Calculated properties

Compound, Space group, Case, Functional, Remark, Result, expt.
Al2TeSe, P3m1, -, r2SCAN+D3(BJ), -, calculated width of the largest electronic gap close to E_F 1.327 eV; calculated gap between the highest occupied and lowest unoccupied levels 1.327 eV, -
(11-20) trigonal ordered W0.5Mo0.5N surface, P3m1, 7.2 Å film, LDA, -, mean NN distance 1.961 Å; height difference between the highest and lowest nuclei in the film 6.113 Å; minimum nearest-neighbour distance 1.908 Å, -
monoclinic Al2As3B3P2, Cm, -, PBEsol, -, mass density 3.882 g/cm³; mean NN distance 2.104 Å; unit-cell parameter a 12.00 Å; b-axis lattice constant 3.503 Å; lattice constant c 8.706 Å; conventional unit-cell parameter β 119.3 degrees, -
GaN, Cmc21, "Mg substituting for Ga, under -1.2% of biaxial strain in the (11-20) plane, 1 in 16", PET-OMat-S (machine-learned potential), -, substitution energy 0.37 eV, -
tetragonal Ge2NiRu, P4/mmm, -, PBE, doubtful: it includes the strain energy of another functional's geometry, formation energy -0.11 eV atom⁻¹, -
orthorhombic FeMnNi2PdPt3, Amm2, -, LAK, -, density of states N(E) averaged over approximately E_F ± 0.4 eV 0.433 states/eV per atom; spin polarisation of the electronic states near the Fermi level -34.04 %; maximum local spin moment 3.999 μ_B, -
WSiC2, P63mc, "Bi substituting for Si, 25% Bi", PBEsol, -, density of states N(E) averaged over approximately E_F ± 0.4 eV 0.340 states/eV per atom, -
(001) orthorhombic indium surface, Cmce, 10.1 Å film, LDA, doubtful, density of states N(E) averaged over approximately E_F ± 0.2 eV 0.470 states/eV per atom, -
rhombohedral ordered InSe0.5S0.5, R3m, -, HSE06@PBE, -, calculated width of the largest electronic gap close to E_F 1.080 eV; calculated gap between the highest occupied and lowest unoccupied levels 1.080 eV, -
triclinic LiPSeTe3Zn, P1, -, PET-OMAD-S (machine-learned potential), -, Debye temperature (elastic) 154.0 K, -
tetragonal ordered AlP0.75As0.25, I-42m, under -0.5% of biaxial strain in the (001) plane, LDA, -, calculated width of the largest electronic gap close to E_F 1.240 eV; calculated gap between the highest occupied and lowest unoccupied levels 1.240 eV, -
(11-20) rhombohedral sodium lutetium sulfide surface, R-3m, 3.8 Å film, HSE06, -, calculated band gap E_g 4.14 eV, -
FeB2, Pnma, "(100) surface, 11.9 Å film", LAK, -, E_vac − E_F 5.06 eV, -
zirconium trisulfide, -, sheet, LDA, -, orientationally averaged effective hole mass (harmonic average) 0.481 m_0; mean in-plane stiffness (2D Young's modulus) 97.15 N/m, -
Ru, Fm-3m, "(001) surface, 16.9 Å film", r2SCAN, -, E_vac − E_F 4.88 eV, "Ru (P63/mmc): work function 5.52 eV ((001) face, macroscopic work function)"
cubic ordered HgTe0.75S0.25, P-43m, -, PET-OMat-S+D3(BJ) (machine-learned potential), -, formation energy -0.10 eV atom⁻¹, -
(11-20) rhombohedral ClHNa2 surface, R-3m, 5.6 Å film, HSE06@PBE, -, EA 1.33 eV, -
(11-20) rhombohedral AlAsInP surface, R3m, 4.1 Å film, r2SCAN+rVV10, -, EA 3.62 eV, -
InGaN2, Pmc21, -, HSE06@PBE, -, calculated band gap E_g 1.38 eV, "In0.5Ga0.5N (alloy, wurtzite, P63mc): band gap 1.75 eV (film, 295 K, optical absorption)"
(11-20) trigonal AsEuPZn2 surface, P3m1, 4.1 Å film, PBEsol, -, maximum local spin moment 6.619 μ_B, -
(110) L10 iron palladium surface, P4/mmm, 3.8 Å film, PBEsol, -, E_vac − E_F 4.75 eV, -
Ge5STe4, Cm, -, PBEsol, -, Voigt–Reuss–Hill shear modulus 31.89 GPa; Young's modulus (Voigt–Reuss–Hill average) 77.34 GPa; VRH Poisson's ratio 0.213; v_L (polycrystal) 3.785 km/s; S-wave velocity of the polycrystalline material 2.286 km/s, -
trigonal AlGaInN3, P3m1, -, r2SCAN, -, calculated width of the largest electronic gap close to E_F 0.875 eV; calculated gap between the highest occupied and lowest unoccupied levels 0.875 eV, -
ZrTi3O8, P2/m, "neutral O vacancy (site 2 of 4), 48-atom cell, from the pure elements", r2SCAN, doubtful, ΔE_f 5.09 eV, -